Computed values

| Crystal | Space group | Theory | Remark | Result | expt. |
|---|---|---|---|---|---|
| K2FeGe3Se8 | P2_1 | PBE+U | - | volume 31 Å³/atom | volume = 28.22 Å³/atom (153 K, diffraction) |
| K2AgIn3Se6 | C2/c | HSE06+D3 | - | computed least direct gap 2.18 eV | - |
| marcasite-type ruthenium diarsenide | Pnnm | HSE06+D3 | - | formation energy -0.7 eV/atom | - |
| monoclinic gallium sesquisulfide | - | vdW-DF3-opt2 | - | formation energy -0.7 eV/atom | formation enthalpy = -516 kJ/mol (298 K, thermochemical tables) |
| La5Ge3 | P63/mcm | r2SCAN+D4 | - | lattice constant a 9.008 Å; lattice constant c 6.921 Å | a = 8.96, c = 6.8 Å (hexagonal) |
| Y3Ga5O12 | Ia-3d | vdW-DF-cx | - | lattice constant a 12.292 Å | a = 12.27 Å (garnet) |
| Ti5Ge3 | P6_3/mcm | r2SCAN-L | - | formation energy -0.7 eV/atom | formation enthalpy = -558 kJ/mol, or -0.723 eV per atom (give or take 0.052, by the third law with an estimated entropy, at 298 K, by Knudsen effusion mass spectrometry) |
| rock-salt strontium sulphide | Fm-3m | PBE+D3 | - | highest phonon at Γ with LO-TO splitting 287 cm⁻¹; LO phonon at Γ 287 cm⁻¹ | zone-centre LO phonon = 284 cm⁻¹ (NaCl type) |
| scheelite strontium tungsten oxide | - | vdW-DF-cx | without LO-TO splitting | highest zone-center phonon 913 cm-1 | highest zone-centre phonon = 921 cm⁻¹ (room-temperature Raman scattering) |
| ordoñezite (zinc antimonate) | - | vdW-DF3-opt2 | - | lattice constant a 4.711 Å; lattice constant c 9.397 Å | a = 4.67, c = 9.26 Å (trirutile) |
| rock-salt potassium bromide | - | rVV10 | - | longitudinal speed of sound 3.25 km/s; transverse speed of sound 1.78 km/s; Debye temperature 170 K | longitudinal speed of sound = 3.075 km/s (isotropic speed), transverse speed of sound = 1.695 km/s (isotropic speed), Debye temperature = 172 K (from elastic constants) |
| FeV2O4 | Fd-3m | BEEF-vdW | - | spin moment of Fe 3.24 μB; spin moment of V 1.58 μB | ordered moment = 0.85 μB (spinel, for V) |